DFT results

Within B3LYP, chalcopyrite copper indium diselenide (space group I-42d) is found to have a length of lattice vector a of 5.932 Å and a cell parameter along the c axis of 11.913 Å. In experiments on it, a = 5.783 Å (chalcopyrite).

Within r²SCAN0, TlSe-type thallium monosulfide is found to have a length of lattice vector a of 7.874 Å and a cell parameter along the c axis of 6.858 Å. In experiments on it, a = 7.81 Å (B37).

elpasolite cesium silver bismuth chloride was studied in HSE06, where its length of lattice vector a equals 10.893 Å. In experiments on Cs2AgBiCl6 (Fm-3m), a = 10.775 Å (powder X-ray diffraction at room temperature).

perovskite potassium cobalt fluoride was studied in r²SCAN+D4, where its length of lattice vector a equals 4.044 Å. In the lab, it shows a = 4.069 Å (perovskite).

Within PBE0, LaFe4Sb12 (space group Im-3) is found to have a length of lattice vector a of 9.237 Å. In the lab, it shows a = 9.148 Å (polycrystal, powder X-ray diffraction).

1T-titanium diselenide (space group P-3m1) was studied in vdW-DF3-opt2, where its length of lattice vector a equals 3.511 Å and its cell parameter along the c axis equals 5.966 Å. In experiments on TiSe2 (P-3m1), a = 3.54, c = 6.007 Å (hexagonal).

Within r²SCAN+rVV10, orthorhombic iron disilicide (space group Cmce) is found to have a length of lattice vector a of 9.795 Å, a b of 7.694 Å and a cell parameter along the c axis of 7.743 Å. Measurements on it find a = 9.879, b = 7.801, c = 7.837 Å (polycrystal, 295 K, powder X-ray diffraction, on the paper's own axes).

trigonal Ag2RbSbS4 (space group P3_221) was studied in HSE06, where its length of lattice vector a equals 6.698 Å and its cell parameter along the c axis equals 16.912 Å. As measured, it has a = 6.63, c = 16.7 Å (diffraction).

Within optB86b-vdW, gamma-CuI (space group F-43m) is found to have a length of lattice vector a of 6.023 Å. As measured, CuI (F-43m) has a = 6.04 Å (cF8).

orthorhombic Fe4Bi2O9 (space group Pbam) was studied in vdW-DF2, where its length of lattice vector a equals 8.162 Å, its b equals 8.746 Å and its cell parameter along the c axis equals 6.168 Å. When it is measured, a = 7.905, b = 8.428, c = 6.005 Å (diffraction, on the paper's own axes).

AlTa4C3 MAX phase was studied in revTPSS, where its length of lattice vector a equals 3.077 Å and its cell parameter along the c axis equals 24.573 Å. Measurements on it find a = 3.087, c = 23.7 Å (β (413 MAX phase)).

Within r²SCAN+D3, TbMnO3 (space group Pnma) is found to have a length of lattice vector a of 5.813 Å, a b of 7.359 Å and a cell parameter along the c axis of 5.256 Å. In the lab, TbMnO3 (Pnma) shows a = 5.856, b = 7.401, c = 5.302 Å (diffraction, on the paper's own axes).

Within vdW-DF-cx, YbPO4 (space group I41/amd) is found to have a length of lattice vector a of 6.841 Å and a cell parameter along the c axis of 6.009 Å. In experiments on YbPO4 (I41/amd), a = 6.809, c = 5.964 Å (diffraction).

TiRh3 (space group Pm-3m) was studied in BEEF-vdW, where its length of lattice vector a equals 3.866 Å. As measured, TiRh3 (Pm-3m) has a = 3.821 Å (AuCu3 type).

Within MS2, stibnite antimony trisulfide (space group Pnma) is found to have a length of lattice vector a of 11.692 Å, a b of 3.835 Å and a cell parameter along the c axis of 11.209 Å. Experiment gives Sb2S3 (Pnma) a = 11.311, b = 3.836, c = 11.229 Å (diffraction, on the paper's own axes).

Within vdW-DF-cx, tetragonal rubidium dihydrogen phosphate (space group I-42d) is found to have a length of lattice vector a of 7.580 Å and a cell parameter along the c axis of 7.253 Å. Experimentally, RbH2PO4 (I-42d) has a = 7.58, c = 7.28 Å (H2_2 (KH2PO4 type)).

Within BLYP, monoclinic EuK2GeSe5 (space group P2_1/c) (remark: it relaxed far from the starting structure) is found to have a length of lattice vector a of 12.151 Å, a b of 10.435 Å, a cell parameter along the c axis of 9.277 Å and a β of 90.10 °.

Within SCAN, monoclinic Ba6SbB3S12 (space group P2_1/c) is found to have a length of lattice vector a of 12.951 Å, a b of 21.226 Å, a cell parameter along the c axis of 8.469 Å and a β of 101.84 °.

Within r²SCAN+D4, orthorhombic indium(I) bromide (space group Cmcm) is found to have a length of lattice vector a of 4.548 Å, a b of 12.289 Å and a cell parameter along the c axis of 4.539 Å. Measurements on it find a = 4.46, b = 12.39, c = 4.73 Å (diffraction, on the paper's own axes).

Within vdW-DF-cx, monoclinic CdBi2S4 (space group C2/m) is found to have a length of lattice vector a of 13.028 Å, a b of 3.974 Å, a cell parameter along the c axis of 14.504 Å and a β of 116.57 °. Experiment gives it a = 13.12, b = 3.986, c = 14.623 Å (single crystal, 296.2 K, single-crystal X-ray diffraction, on the paper's own axes).

Within MS2, tetragonal TiAg2Cs2S4 (space group P4_2/mcm) is found to have a length of lattice vector a of 6.030 Å and a cell parameter along the c axis of 13.802 Å. In the lab, it shows a = 6.024, c = 13.566 Å (153 K, X-ray diffraction).

Within PBEsol, rhombohedral Ir3La (space group R-3m) is found to have a length of lattice vector a of 5.342 Å and a cell parameter along the c axis of 26.383 Å. Measurements on Ir3La (R-3m) find a = 5.32, c = 26.34 Å (rhombohedral PuNi3 type, hexagonal setting, diffraction).

Within r2SCAN, orpiment (arsenic trisulfide) (space group P2_1/c) is found to have a length of lattice vector a of 4.481 Å, a b of 10.083 Å, a cell parameter along the c axis of 12.201 Å and a β of 111.10 °. Measurements on As2S3 (P21/c) find a = 4.22, b = 9.57, c = 11.46 Å (monoclinic layered orpiment, powder XRD, on the paper's own axes).

SrBi2O6 (space group P-31m) was studied in LDA, where its length of lattice vector a equals 5.531 Å and its cell parameter along the c axis equals 5.223 Å. Measurements on SrBi2O6 (P-31m) find a = 5.541, c = 5.34 Å (diffraction).

Within r²SCAN+rVV10, monoclinic CuHgSe2O6 (space group P2_1/c) is found to have a length of lattice vector a of 7.541 Å, a b of 10.281 Å, a cell parameter along the c axis of 7.411 Å and a β of 94.38 °.

Cs2ZnGe3Te8 (space group P212121) was studied in HSE06+D3, where its length of lattice vector a equals 8.050 Å, its b equals 12.743 Å and its cell parameter along the c axis equals 18.517 Å. In the lab, it shows a = 8.134, b = 13.114, c = 18.826 Å (293 K, diffraction, on the paper's own axes).

K2AgVS4 (space group Fddd) was studied in PBE+D3, where its length of lattice vector a equals 5.735 Å, its b equals 12.731 Å and its cell parameter along the c axis equals 21.846 Å. In experiments on it, a = 5.807, b = 12.939, c = 22.296 Å (diffraction, on the paper's own axes).

Within HSE06, tetragonal pentamolybdenum trisilicide (space group I4/mcm) is found to have a length of lattice vector a of 9.604 Å and a cell parameter along the c axis of 4.865 Å. As measured, Mo5Si3 (I4/mcm) has a = 9.642, c = 4.909 Å.

tetragonal CoLaGe3 (space group I4mm) was studied in optB86b-vdW, where its length of lattice vector a equals 4.339 Å and its cell parameter along the c axis equals 9.844 Å. Experiment gives it a = 4.351, c = 9.872 Å (tetragonal BaNiSn3 type, 300 K, powder X-ray diffraction).

tetragonal bismuth oxyselenide (space group I4/mmm) was studied in r²SCAN+D3, where its length of lattice vector a equals 3.876 Å and its cell parameter along the c axis equals 12.190 Å. Experiment gives it a = 3.89 Å (body-centred tetragonal layered, X-ray diffraction).

Rb2TeI6 (space group Fm-3m) was studied in vdW-DF3-opt2, where its length of lattice vector a equals 11.526 Å.

Within r²SCANh, elpasolite cesium sodium bismuth chloride is found to have a length of lattice vector a of 10.875 Å. When it is measured, a = 10.843 Å (298 K, diffraction).